DFT results

LDA run on NbTiO4(100) surface (space group Imm2, orthorhombic), 5.9 Å film finished: WF = 4.09 eV
r2SCAN run on NiRuSi2(110) surface (space group P4/mmm, tetragonal), 4.1 Å film finished: WF = 5.00 eV
r2SCAN run on rocksalt zirconium mononitride(001) surface, 15.9 Å film finished: WF = 2.12 eV; vs measured: ZrN (Fm-3m): work function = 3.9 eV
PBE run on HfPdSi (space group Pnma), (001) surface, 7.6 Å film finished: WF = 3.88 eV
LDA run on 1T-TaS2 (space group P-3m1), sheet, 3 layers finished: WF = 5.18 eV; vs measured: TaS2 (P-3m1): work function = 5.2 eV
PBE run on MnP-type IrSi (space group Pnma), (001) surface, 6.3 Å film finished: WF = 4.81 eV; vs measured: IrSi (Pnma): work function = 5.08 eV (photoemission in UHV)
r2SCAN run on NiGe (nickel germanide), slab model of the (100) surface, about 8 Å thick, with Si for the outermost Ge finished: WF = 4.87 eV
PBEsol run on NiCo(11-20) surface (space group R-3m, rhombohedral), 3.7 Å film finished: WF = 4.63 eV
r2SCAN run on beta-molybdenum digermanide(101) surface (space group I4/mmm, tetragonal), 6.2 Å film finished: WF = 4.86 eV
PW91 run on AuCu3-type In3Sc(111) surface (space group Pm-3m, cubic), 12.9 Å film finished: WF = 3.84 eV
PBE run on CuCo(11-20) surface (space group P-6m2, hexagonal), 7.4 Å film finished: WF = 4.09 eV
r2SCAN+rVV10 run on Ni2GeSi (space group Pmc21), (010) surface, 17.2 Å film finished: WF = 4.46 eV
PBE run on MoW3(010) surface (space group Cmmm, orthorhombic), 8.9 Å film finished: WF = 4.75 eV
rev-vdW-DF2 run on NbN (niobium mononitride), slab model of the (10-10) surface, about 8 Å thick finished: WF = 3.92 eV
PBEsol run on Fe2N (diiron nitride) (space group Pbcn, orthorhombic), (001) face, 9.5 Å film finished: WF = 3.53 eV
PBEsol run on monoclinic CoGe (space group C2/m), (100) surface, 17.1 Å film finished: WF = 4.56 eV
PBEsol run on iridarsenite (iridium diarsenide) (space group P21/c, monoclinic), (001) face, 11.4 Å film finished: WF = 4.79 eV
LDA run on YAg2 (space group I4/mmm), (100) surface, 7.3 Å film finished: WF = 3.64 eV
PBE run on 1T-lithium titanium disulfide(10-10) surface, 11.7 Å film finished: WF = 4.54 eV
PBE run on alpha-nickel monosulfide(10-10) surface, 6.0 Å film finished: WF = 5.39 eV
LDA run on Ni2Pt2MoTi(010) surface (space group Cm, monoclinic), 8.2 Å film finished: WF = 4.36 eV
r2SCAN+SOC run on AgCuAl2 (space group P-6m2), (11-20) surface, 8.5 Å film finished: WF = 4.20 eV
r2SCAN run on Zr2CSn MAX phase(11-20) surface, 6.8 Å film finished: WF = 3.26 eV
PBEsol run on Sn4Pd, slab model of the (110) surface, about 8 Å thick, with Ge for the outermost Sn finished: WF = 4.41 eV